Computed values

| Crystal | Space group | Case | Theory | Remark | Result | observed |
|---|---|---|---|---|---|---|
| SrPbMgH<sub>6</sub> | P3m1, trigonal | - | PET-MAD-S 1.6 (machine-learned potential) | - | average volume per atom 12.9 Å^3/atom | - |
| Mo<sub>3</sub>Pd<sub>2</sub> | I4/mmm, tetragonal | - | HSE03 | - | electronic density of states near the Fermi level (within about 0.2 eV) 0.755 states/eV per atom | - |
| MgSc2HfO | P4/mmm | - | MACE-MPA-0 (machine-learned potential) | without LO-TO splitting | ω<sub>max</sub>(Γ) 377 cm^-1 | - |
| ordered Zr<sub>0.5</sub>Ti<sub>0.5</sub>O<sub>2</sub> | I4<sub>1</sub>md, tetragonal | - | HSE06 | - | computed min. direct gap 4.121 eV | Zr0.5Ti0.5O2 (alloy, Pbcn): band gap = 3.65 eV (diffuse reflectance at room temperature) |
| Cd4ZnS5 | I-4m2 | -2.4% biaxial strain in the (001) plane, other dimensions held | r2SCAN | - | median energy of optical transitions 6.509 eV; strain energy 13.24 meV/atom; average in-plane normal stress (+ tensile, − compressive) -3.565 GPa | - |
| SrAuBi | P4/nmm, tetragonal | - | WC | - | electronic density of states near the Fermi level (within about 0.2 eV) 0.244 states/eV per atom | - |
| Sr<sub>4</sub>Ga<sub>6</sub>O<sub>12</sub>S | I-43m, cubic | - | PBEsol | - | ε<sub>s</sub> 13.0 | - |
| AlSnSb | P-3m1, trigonal | - | BLYP | - | computed VBM–CBM gap 0.00 eV | - |
| Al6P3AsSb2 | P3m1 | - | PBEsol | without LO-TO splitting | ω<sub>max</sub>(Γ) 442 cm^-1 | - |
| Sn2GeTeSe3 | P1 | P1 order with 42% unlike pairs | BEEF-vdW | doubtful: it includes the strain energy of another functional's geometry | ΔE relative to the Cm configuration -2.983 meV/atom | - |
| W2NbAl5 | I4/mmm | on the lattice of Ti2NbAl5 | r2SCAN | - | computed VBM–CBM gap 0.00 eV | - |
| Fe<sub>14</sub>CoNi | I4/mmm, tetragonal | under biaxial strain of +2% in the (001) plane | MEAM (force field) | - | average volume per atom 11.9 Å^3/atom | - |
| TaMoN | P4/nmm, tetragonal | under an applied pressure of 1.5 GPa | BEEF-vdW | - | average volume per atom 12.5 Å^3/atom | TaMoN (P4/nmm) at ambient pressure: volume = 12.34 Å³/atom (diffraction) |
| Ni3CuAl3 | R3m | - | EAM (force field) | doubtful: it relaxed to a cell whose proportions differ from the given one's by over 8% | polycrystalline shear modulus in the Voigt-Reuss-Hill approximation 30.29 GPa; Young's modulus E in the Hill approximation 79.14 GPa; stiffness matrix element C11 106.4 GPa; stiffness matrix element C12 43.82 GPa; stiffness matrix element C13 42.62 GPa; stiffness matrix element C33 148.9 GPa | - |
| LuScSb | I4/mmm, tetragonal | - | LDA+U | - | electronic density of states near the Fermi level (within about 0.2 eV) 1.296 states/eV per atom | - |
| MnAl<sub>6</sub>Ga<sub>2</sub> | P-62m, hexagonal | - | HSE06 | - | computed VBM–CBM gap 0.00 eV | - |